First-principles data

## Sn8CuCo in C222
SevenNet-l3i5 (machine-learned potential) results
bulk modulus K: 53 GPa

## alpha-cobalt(II) sulfate
DFT-PBE results
volume: 11.6 Å3/atom
experiment: CoSO4 (Pnma): volume = 11.45 Å³/atom (diffraction)

## Al5V in R-3c
DFT (LDA) results
computed band gap: 0.00 eV

## CdZnS2 in P3m1, +2.4% biaxial strain in the (10-10) plane
revPBE results
hole effective mass mh* harmonically averaged over directions: 0.524 mₑ
strain energy per atom: 7.569 meV/atom
mean in-plane stress σ∥ (positive = tensile): 2.085 GPa

## KAgBr2 in P-3m1, +0.75% biaxial strain in the (0001) plane
HSE06@PBE results
computed band gap: 3.57 eV

## Sn3SSeTe in I4mm
DFT-PBE results
hole effective mass mh* harmonically averaged over directions: 0.413 mₑ

## CuPt-ordered InGaSb2 in R3m
PBE+D3(BJ) results
minimum optical phonon frequency ω_min at the Γ point (imaginary modes negative): 41.13 cm^-1

## NiPtV in Imm2
DFT-PBEsol results
unit-cell edge length a: 2.652 Å
length of lattice vector b: 3.616 Å
c-axis lattice parameter: 7.914 Å
ρ: 13.33 g/cc
mean nearest-neighbor separation: 2.575 Å

## BST50 in Fm-3m
DFT-PBE results
computed band gap: 1.75 eV
experiment: Ba0.5Sr0.5TiO3 (alloy, Pm-3m): optical gap = 3.05 eV (film, spin-coated at 5500 rpm on Si, annealed at 850 C, Tauc plot from reflectance)

## CrTi2B2 in P4/mbm
PET-OMat-S (machine-learned potential) results
formation energy from the elements: -0.66 eV/atom

## AlGa2N3 in Cm, under biaxial strain of +1.5% in the (001) plane, other dimensions fixed
PBE0@PBE results
computed band gap: 4.09 eV
experiment: AlGa2N3 (alloy, P63mc): band gap = 4.09 eV (film, photoluminescence peak)

## MoWP2Br2 in P-6m2, at a pressure of 2 GPa
rev-vdW-DF2 results
unit-cell edge length a: 3.199 Å
c-axis lattice parameter: 12.26 Å
ρ: 7.667 g/cc
mean nearest-neighbor separation: 2.543 Å
shortest P–neighbor distance in the first coordination shell: 2.451 Å
maximum first-shell P–neighbour separation r_max: 2.451 Å

## Ge2BiSbS5 in Cm, ε_[001] = -1%, uniaxial
PET-OMat-S (machine-learned potential) results
strain energy per atom: 1.019 meV/atom
uniaxial normal stress (compression negative): 0.687 GPa

## NiPdSi in P3m1, under uniaxial strain of +1.5% in the [1-100] direction, other dimensions fixed
LDA (VWN) results
DOS near EF (about ±0.2 eV): 0.506 states/eV per atom

## Mo2SSe3 in P3m1, +2% biaxial strain in the (0001) plane
GFN1-xTB (tight binding) results
remark: doubtful: it relaxed to a cell whose proportions differ from the given one's by over 8%
electron effective mass m*: 0.88 mₑ

## Hg4SeSTe2 in P4/mmm
DFT-r2SCAN results
formation energy from the elements: -0.03 eV/atom